Calculated properties

| crystal | space group | case | observed | method | remark | result |
|---|---|---|---|---|---|---|
| SnSi2Ge3 | Imm2 | (010) surface, 6.1 Å film, hydrogen-capped | - | LDA | - | calculated min. direct gap 1.104 eV |
| bcc gold | - | (111) slab, slab thickness = 7.5 Å | Au (Fm-3m): work function = 5.31 eV ((111) face) | PBE | - | work function φ 5.0 eV |
| 3R-gallium selenide | - | sheet, 2-layer stack | - | r²SCAN+D3(BJ) | - | cleavage energy Ecl 0.3 J/m2 |
| WSeTe | P63mc | sheet, 1 layer | - | PBE+D3(BJ) | - | mean nearest-neighbour distance 2.606 Å; vertical distance between the top and bottom atoms 3.513 Å; length of lattice vector a 3.396 Å |
| trigonal Sn2GeSeTe2 | P3m1 | (11-20) slab, slab thickness = 8.5 Å | - | PW91 | doubtful: it includes the strain energy of another functional's geometry | surface energy 0.2 J/m2 |
| trigonal W2Ti2C3Si | P-3m1 | - | - | PET-OMAD-S (machine-learned potential) | - | formation energy per atom -0.5 eV/atom |
| NbMo2S3Se3 | P3m1 | neutral S vacancy (site 1 of 3), 36-atom cell | - | PBE+D3(BJ) | - | density of states within about 0.4 eV of the Fermi energy 0.254 states/eV per atom |
| L10 iron platinum | - | (110) slab, slab thickness = 5.7 Å | - | PBEsol | - | mean nearest-neighbour distance 2.625 Å; film thickness measured between the outermost atomic centers 3.738 Å; shortest interatomic contact 2.613 Å |
| hexagonal TaWSe4 | P-6m2 | P substitutional on Se (PSe) (next to 3 Ta), 1 out of 16 | - | SevenNet-0 (machine-learned potential) | doubtful: it includes the strain energy of another functional's geometry | energy of substitution 0.4 eV |
| orthorhombic LaThW2B8 | Amm2 | - | - | PET-MAD-S 1.6 (machine-learned potential) | - | average volume per atom 11 A^3/atom |
| tetragonal zirconium oxysulfide | P4/nmm | (100) slab, slab thickness = 9.0 Å | - | r2SCAN | - | ionization energy 6.2 eV |
| Ag2As2S3Te2Se | Cm | - | - | LDA | - | average volume per atom 23 A^3/atom |